First-principles data

| compound | symmetry | case | functional | calculated band gap [eV] | measured |
|---|---|---|---|---|---|
| titanium (Ti) | P6/mmm | - | WC | 0.00 | Ti (P63/mmc): band gap 0 eV (a metal, no gap) |
| Al3P2As(100) surface | I-4m2 | slab thickness = 9.9 Å | HSE06@PBE | 1.58 | - |
| BiSb3Te6 | Pm | 2D sheet, 1-layer slab | HSE06+D3(BJ) | 1.12 | bulk BiSb3Te6 (alloy, R-3m): band gap 0.17 eV (FTIR absorption edge) |
| β-tin nitride(0001) surface | P6_3/m | slab thickness = 8.7 Å | LDA | 0.00 | bulk Sn3N4 (γ, spinel, Fd-3m): band gap 1.55 eV |
| HfVO4 | - | (010) film, about 13 Å thick ({110} on the underlying tetragonal axes), with S for the outermost O | HSE06 | 0.00 | - |
| GaAl2PAs2 | P3m1 | - | HSE06@PBE | 1.97 | - |
| IrPdGe(100) surface | P4/nmm | slab thickness = 3.9 Å | PBE | 0.00 | - |
| NaSbTe2 | C2/m | - | PBE0@PBE | 1.77 | NaSbTe2 (alloy, Fm-3m): band gap 0.47 eV |